Computed values

compound  space group  case  method  remark  ionization energy [eV]  lab value
GeSi2  C2/m  (100) surface, 11.7 Å film, hydrogen-capped  PBEsol  -  4.5  -
Si₂GeP₃  -  2D slab  LDA  doubtful: the result may have an error that comes from the set-up or the analysis  5.9  -
BaSrF4  P4/nmm  (100) surface, 8.4 Å film  RPBE  -  6.3  -
In₂NAs(100)  Pmn2₁  5.8 Å film  PBE  -  5.1  -
SnHfO₄(001)  P2/c  5.3 Å film  PBE+rVV10L  -  5.9  -
cubic GaAs(110)  -  22.4 Å film  PBE  -  4.9  ionisation energy 5.56 eV ((110) face)
In₂S₃  R-3m  2D slab, 3 layers  revPBE+D3  -  6.5  -
Pt₃Te₂SSe₃  -  2D slab  HSE06  doubtful  5.6  -
CuLiClBr(11-20)  P3m1  7.8 Å film  r2SCAN  -  5.4  -
AlKF₄  -  film with its surfaces parallel to the (100) planes, about 7 Å thick (on the ordered crystal's own axes), with Br for the outermost F  HSEsol  -  7.9  -
Ga₄SeS₃  Cm  2D slab, 2 layers  r²SCAN+D3(BJ)  doubtful  6.1  -
K₆Cl₅Br(110)  P2/m  11.8 Å film  HSE06  -  6.2  -
Si(001)  C2/m  14.1 Å film, hydrogen-capped  revPBE  -  4.7  -
polar orthorhombic HfO₂(100)  Pca2₁  7.8 Å film  HSEsol  -  8.4  -
MoWO₆  Pmn2₁  2D slab, 3 layers  LDA  doubtful  8.4  -
zinc-blende GaSb  F-43m  (110) surface, 11.0 Å film  HSE06  -  4.9  ionisation energy 4.91 eV ((110) face)